Formula, Space group, Case, Functional, Remark, Theoretical energy band gap [eV], measured
Al2NP, P3m1, at a pressure of 20 GPa, PBE0, -, 1.0, -
potarite (PdHg), P4/mmm, -, optB88-vdW, -, 0.0, -
ZnLiN, P4/nmm, -, SCAN, -, 1.2, ZnLiN (F-43m): band gap 1.98 eV (photoacoustic spectroscopy)
InScO3, R3c, under biaxial strain of +1% in the (10-10) plane, HSEsol, -, 4.3, -
MgCNi3, Pm-3m, under biaxial strain of -2.4% in the (001) plane, SCAN, -, 0.0, "unstrained MgCNi3 (perovskite, Pm-3m): band gap 0 eV (a metal, no gap)"
In3GaAs2Bi2, P-4m2, on the lattice of In3GaAs2Sb2, DFT (PBE), -, 0.0, -
Al2CaSrO6, P4/mmm, at the lattice parameters of SrCaFe2O6, DFT (PBEsol), -, 0.0, -
ZrO2, P42/nmc, at 7.5 GPa, GW (G0W0 from PBEsol), -, 5.6, "ZrO2 (tetragonal, P42/nmc) at ambient pressure: band gap 5.8 eV"
SnAuLa, P6_3mc, at the lattice parameters of LaAuGe, DFT (PBEsol), -, 0.0, -
O3-CoNaO2, -, -, HSE06 hybrid DFT, -, 4.1, -
MoWO5, C2/m, "C2/m ordering, 71% unlike pairs", r2SCAN meta-GGA, -, 0.0, -
24R-SiC, -, under biaxial strain of +1.5% in the (0001) plane, DFT (PBEsol), -, 1.5, "unstrained SiC (24R, R3m): band gap 2.73 eV (indirect, exciton energy gap (exciton binding energy not added), low temperature, optical absorption and luminescence)"
Cs2PdI6, I4/mmm, -, HSE06@PBE, -, 0.8, -
ordered MoS1.5Se0.5, -, two-dimensional (2D) nanosheet, r2SCAN+rVV10, -, 1.8, -
PbCa2O4, Pbam, -, HSE06@PBE, -, 2.7, "band gap 2.94 eV (orthorhombic, powder)"
AcN, P6_3mc, under biaxial strain of +0.75% in the (0001) plane, TPSS, doubtful: the gap is so narrow that the bands may be crossed or inverted, 0.1, -
CuAgCl2, P3m1, under biaxial strain of +3.6% in the (0001) plane, HSE06 hybrid DFT, -, 2.1, -
ordered Hf0.5Ti0.5O2, P-4m2, at a pressure of 9 GPa, GLLB-SC, -, 4.5, "Hf0.5Ti0.5O2 (orthorhombic, Pbcn): optical gap 3.42 eV (nanostructure, nanocrystalline sputtered film, allowed indirect transition, optical transmission)"
HfZrGe2O8, I-4, +3% biaxial strain in the (001) plane, HSE06@PBE, -, 5.4, -
ordered Ge0.75Si0.25O2, P2, under biaxial strain of -1.5% in the (100) plane, DFT (PBEsol), -, 2.9, -
ordered Ta1.5Nb0.5O5, Amm2, -, PBE0@PBE, -, 5.3, -
Ti2Nb2CN3, Cmmm, "uniaxial ε_[001] = -2.25%, ε_⊥ = 0", DFT (PBE), -, 0.0, -
high-temperature clinoenstatite (MgSiO3), C2/c, -, mBJ, -, 7.2, "MgSiO3 (enstatite, Pbca): band gap 8.8 eV (300 K, normal-incidence specular reflectance)"
NbTiCa2O6, P4/mmm, -, MS2, -, 0.0, -
Cr3WO12, Pm, under biaxial strain of +3% in the (001) plane, PBE0, -, 2.9, -
TiHfSrBaO6, Pmmm, -, DFT (PBEsol), -, 2.3, -
InTe, P63/mmc, -, rSCAN, -, 0.7, "InTe (P63/mmc): band gap 1.8 eV (film, 2 layers, scanning tunnelling spectroscopy)"
Cd2SeTe, R3m, -3% biaxial strain in the (0001) plane, r2SCAN+D4, -, 0.5, -
rhombohedral TiBaO3, R3m, "uniaxial ε_[0001] = +2%, ε_⊥ = 0", r2SCAN meta-GGA, -, 3.2, "unstrained TiBaO3 (P4mm): band gap 3.05 eV (ceramic, 298 K)"
beta-Cu2BaS2, -, -, GW (G0W0 from PBE), -, 0.9, "Cu2BaS2 (α, Pnma): band gap 2.3 eV"
Co2Fe, I4/mmm, -, DFT (PBEsol), -, 0.0, -
ordered In0.5Al0.5Sb, P-4m2, -, r2SCAN meta-GGA, -, 0.9, -